First-principles data

Formula & Symmetry & Case & Functional & Remark & Result & experiment \\
\hline
MgAl$_2$GeN$_4$ & I$\bar{4}$ & - & PET-MAD-S 1.6 (machine-learned potential) & - & bulk modulus 185 GPa & - \\
Sr2IrPdN2 & Pmmm & - & SCAN+rVV10 & - & mean atomic volume 18 Å³ per atom & - \\
HfTi$_2$S$_6$ & R$\bar{3}$ & on the lattice of HfZr2S6 & mTASK & doubtful: the cells may differ in a second way, such as a distortion that only some of them made, so their differences needn't come from the stated change & calculated band-gap energy 1.4 eV & - \\
Ga$_3$BP$_4$ & Amm2 & - & HSE06 hybrid DFT & - & lattice parameter along the a axis 3.690 Å; unit-cell parameter b 7.407 Å; cell parameter along the c axis 10.55 Å; crystal density 3.960 g/cm3; average nearest-neighbor distance 2.176 Å & - \\
zircon-type LuVO$_4$ & - & at 6 GPa & DFT (PBEsol) & without LO-TO splitting & maximum zone-center phonon frequency (no LO-TO splitting) 939 cm^-1 & LuVO4 (I41/amd) at ambient pressure: highest zone-centre phonon 901 cm⁻¹ (Raman) \\
Sr$_2$ScAlO$_6$ & Fm$\bar{3}$m & - & SCAN & - & mean atomic volume 12 Å³ per atom & - \\
ordered YSi$_{0.75}$Ge$_{0.25}$ & Cm & - & GAM & - & formation energy from the elements -0.7 eV atom⁻¹ & - \\
LaYFe$_2$Ge$_2$Si$_4$ & Amm2 & - & DFT (PBEsol) & - & formation energy from the elements -0.7 eV atom⁻¹ & - \\
FrMnBr$_2$Cl & Cmcm & - & r2SCAN meta-GGA & not the ground state; doubtful & orientationally averaged effective hole mass (harmonic average) 1.232 m0 & - \\
Ag$_2$HgGeS$_2$Se$_2$ & Fmm2 & - & PET-OMAD-S (machine-learned potential) & without LO-TO splitting & maximum zone-center phonon frequency (no LO-TO splitting) 335 cm^-1 & - \\
LiHTe & P2$_1$/m & - & MACE-MPA-0 (machine-learned potential) & doubtful: it relaxed to a cell whose proportions differ from the given one's by over 8% & mean atomic volume 20 Å³ per atom & - \\
CsCd$_4$P$_2$As & P4/mmm & - & PBEsol+D3(BJ) & - & formation energy from the elements -0.2 eV atom⁻¹ & - \\
Ti3Cu & Fm-3m & - & HSE12s & doubtful: the cells may be in different spin or electronic states, so their differences needn't come from the stated change & magnetic moment 1.3 μB per atom & - \\
Ba3CdO4 & Cmmm & on the lattice of Ba3SrO4 & HSE06 hybrid DFT & - & calculated E$_g$ (direct) 2.880 eV & - \\
Sn$_2$Se$_3$ & R$\bar{3}$m & - & rVV10 & without LO-TO splitting & maximum zone-center phonon frequency (no LO-TO splitting) 188 cm^-1 & - \\
La$_2$Sc$_3$P$_4$As & Imm2 & +2.4% biaxial strain in the (010) plane & HSE06 hybrid DFT & - & calculated band-gap energy 0.0 eV & - \\
Fe2CoPt3 & P2/m & - & r2SCAN meta-GGA & - & mean atomic volume 14 Å³ per atom & - \\
Sr$_2$SnS$_3$ & C2/c & - & rev-vdW-DF2 & doubtful & orientationally averaged effective hole mass (harmonic average) 0.568 m0 & - \\
Au$_2$HgSiS$_4$ & I$\bar{4}$2m & - & DFT (PBEsol) & without LO-TO splitting & maximum zone-center phonon frequency (no LO-TO splitting) 466 cm^-1 & - \\
Ba$_2$PtCuSb$_2$ & P$\bar{6}$m2 & - & HSE06 hybrid DFT & - & formation energy from the elements -1.0 eV atom⁻¹ & - \\
CaMg$_2$CdO$_4$ & Cmmm & -3% biaxial strain in the (001) plane & PBEsol+D3(BJ) & - & average electronic part of the relative permittivity 4.027; polarization-averaged long-wavelength refractive index 2.007 & - \\
Ga$_2$In$_2$As$_2$PSb & P2 & - & HSE06 hybrid DFT & - & calculated E$_g$ (direct) 0.401 eV; orientationally averaged effective hole mass (harmonic average) 0.083 m0 & - \\
BaHgSe$_2$ & Amm2 & +1% uniaxial strain along [100] & PET-MAD-S 1.6 (machine-learned potential) & - & mean atomic volume 32 Å³ per atom & unstrained BaHgSe2 (Pmc21): volume 30.76 Å³/atom (153 K, diffraction) \\
LiGaSTe & I2$_1$2$_1$2$_1$ & - & DFT (PBEsol) & - & bulk modulus 36 GPa & - \\
LaLuO$_3$ & Pmn2$_1$ & - & r²SCAN+D3(BJ)-ATM & - & formation energy from the elements -3.7 eV atom⁻¹ & - \\
Cd$_4$Hg$_2$S$_3$Te$_2$Se & Cm & - & HISS & - & mean atomic volume 29 Å³ per atom & - \\
V$_2$CrMoPt$_8$ & Fmmm & - & MACE-MPA-0 (machine-learned potential) & not the ground state & isotropic aggregate V$_S$ 2.583 km/s; Debye temperature from elastic constants 349.5 K & - \\
Zr$_4$V$_4$SiGe$_3$ & I4mm & - & HSE06 hybrid DFT & - & calculated band-gap energy 0.0 eV & - \\
La$_2$TiInO$_6$ & R$\bar{3}$ & - & r2SCAN meta-GGA & - & formation energy from the elements -3.1 eV atom⁻¹ & - \\
SrNiAgZn$_2$ & Cmcm & - & r2SCAN meta-GGA & - & mean atomic volume 20 Å³ per atom & - \\
ordered ZnS0.25Se0.25Te0.5 & P3m1 & - & r2SCAN meta-GGA & - & electron band mass 0.15 m0 & - \\
Al$_4$PAs$_2$Sb & P$\bar{4}$m2 & - & HSE06 hybrid DFT & - & electron band mass 0.30 m0 & - \\